Calculations on Fe3PdNi2 in C2/m, #12 (+2% biaxial strain in (001), no Poisson relaxation) with WC yield a net magnetization of 1.65 μB/atom.

Calculations on MoReTe4 in Cm, #8 (+0.75% shear, axes [010] and [100]) with PBE+D3(BJ) yield a mean nearest-neighbour (NN) spacing of 2.684 angstrom, a d_min(Re–first shell) of 2.650 angstrom and a longest Re–neighbour distance in the first coordination sphere of 3.392 angstrom.

Calculations on tritin tetranitride in P31c, #159 with GLLB-SC yield an effective mass of electrons of 0.14 m_0.

With GFN1-xTB (tight binding), we obtain for alpha-Ga2O3 in R-3c (+2.4% biaxial strain in the (0001) plane) a volume of 10.7 Å³/atom. In the lab, unstrained Ga2O3 (C2/m) shows a volume of 10.44 Å³/atom (273 K, diffraction).

With PBEsol, we obtain for ordered Ga0.25Al0.75N in P3m1, #156 (+1.6% [0001] uniaxial strain) a lattice constant a of 3.120 angstrom, a lattice constant c of 10.24 angstrom, a density of 3.974 g/cc, a mean nearest-neighbour (NN) spacing of 1.907 angstrom, a d_min(Ga–first shell) of 1.929 angstrom and a longest Ga–neighbour distance in the first coordination sphere of 1.978 angstrom.

With PET-MAD-S 1.6 (machine-learned potential), we obtain for Sn7S2Se5 in C2/m a wavenumber of the lowest-lying optical phonon at the Brillouin zone centre (negative if imaginary) of -60.09 cm⁻¹.

With PBEsol, we obtain for Ba3ZrSn2O9 in P4/mmm, #123 a formation energy from the elements of -2.67 eV/atom.

Calculations on CdCu5 in P6/mmm, #191 with r2SCAN yield a volume of 13.8 Å³/atom.

Calculations on TiAsCl in P3m1, #156 ((0001) biaxial strain, ε = +3%) with LDA yield a wavenumber of the lowest-lying optical phonon at the Brillouin zone centre (negative if imaginary) of 149.5 cm⁻¹.

Calculations on lead monoselenide in Cmcm, #63 (ε = +2.4% along [100], all other strain components zero) with GFN1-xTB (tight binding) (remark: doubtful: it relaxed to a cell whose proportions differ from the given one's by over 8%; without LO-TO splitting) yield a highest optical phonon frequency at Γ of 187 cm⁻¹.

With r2SCAN, we obtain for Fe9CoPd2 in P4/mmm, #123 ((001) biaxial strain, ε = +1.5%) a near-Fermi-level density of states (DOS, window half-width ≈ 0.4 eV) of 0.596 states/eV per atom, a spin polarization ratio near the Fermi energy of -57.01 % and a max. atomic spin moment m_s of 3.031 μB.

With PBE, we obtain for TiSiC2 in P3m1, #156 a directional harmonic mean hole mass ⟨1/m_h*⟩⁻¹ of 0.624 m_0.